formula & space group & system & theory & remark & maximum zone-center phonon frequency (no LO-TO splitting) [cm^-1] & measured \\
\hline
Cd4ZnTe5 & I-4m2, #119 & - & r2SCAN meta-GGA & without LO-TO splitting & 175 & - \\
MgCd2Zn3Te6 & P3m1, #156 & - & DFT (PBEsol) & without LO-TO splitting & 277 & - \\
Cs4Na2PAs & P-6m2, #187 & - & DFT (PBEsol) & without LO-TO splitting & 160 & - \\
Ir2Hg5 & C2/m, #12 & at the lattice parameters of Ir2Ag5 & PET-OMAD-S (machine-learned potential) & without LO-TO splitting & 171 & - \\
Ba2RuInO6 & Fm-3m & +1% biaxial strain in the (111) plane & DFT (PBEsol) & not the ground state; without LO-TO splitting & 746 & - \\
GaBrCl2 & P1, #1 & at the lattice parameters of InBrCl2 & rVV10 & without LO-TO splitting & 267 & - \\
PtAu3 & P4/mmm, #123 & at the lattice parameters of NiAu3 & r2SCAN meta-GGA & without LO-TO splitting & 193 & - \\
Ti & P6/mmm, #191 & - & HSEsol & without LO-TO splitting & 256 & - \\
Cd3PbSTe3 & P3m1, #156 & - & DFT (PBEsol) & without LO-TO splitting & 249 & - \\
W4Se5Te3 & P3m1, #156 & +3% strain along [1-100], no Poisson relaxation & r2SCAN+rVV10 & without LO-TO splitting & 295 & - \\
MgSe & P42/mnm & - & r2SCAN meta-GGA & without LO-TO splitting & 316 & - \\
rhombohedral BaBiO3 & R-3, #148 & +1.6% strain along [0001], no Poisson relaxation & DFT (PBEsol) & without LO-TO splitting & 464 & unstrained BaBiO3 (monoclinic distorted perovskite, C2/m): highest zone-centre phonon 570 cm⁻¹ (Raman scattering) \\
CaBi2HfO6 & R3, #146 & ε_biax = -1.2% in the (0001) plane & HSE06 hybrid DFT & without LO-TO splitting & 673 & - \\
Ag2CdGeS4 & I-4, #82 & - & r2SCAN meta-GGA & without LO-TO splitting & 366 & - \\
Mg2Zn3SSe4 & R3m, #160 & ε_biax = +1.6% in the (10-10) plane & HSE06 hybrid DFT & without LO-TO splitting & 328 & - \\
HfFeNiSi2 & I-4m2, #119 & uniaxial strain ∥ [001]: -2.4% & DFT (PBEsol) & without LO-TO splitting & 546 & - \\
In2Ga2AsSbP2 & Pm & - & DFT (PBEsol) & without LO-TO splitting & 353 & - \\
MgZn4O5 & I-4, #82 & - & DFT (PBEsol) & without LO-TO splitting & 539 & - \\
Zr2Ru3PdSi3 & Amm2, #38 & - & DFT (PBEsol) & without LO-TO splitting & 407 & - \\
Zn2SnS4 & I-4 & on the lattice of Zn2SnSe4 & r2SCAN meta-GGA & without LO-TO splitting & 317 & - \\
ScInS2 & P63/mmc & - & DFT (PBEsol) & without LO-TO splitting & 361 & - \\
Na3N & Pm-3m, #221 & - & r2SCAN meta-GGA & without LO-TO splitting & 387 & - \\
Sr2IrGe & R3m, #160 & - & SevenNet-0 (machine-learned potential) & without LO-TO splitting & 212 & - \\
InNbO4 & P2_12_12, #18 & - & DFT (PBEsol) & without LO-TO splitting & 792 & InNbO4 (P2/c): highest zone-centre phonon 817 cm⁻¹ (powder, Raman spectroscopy) \\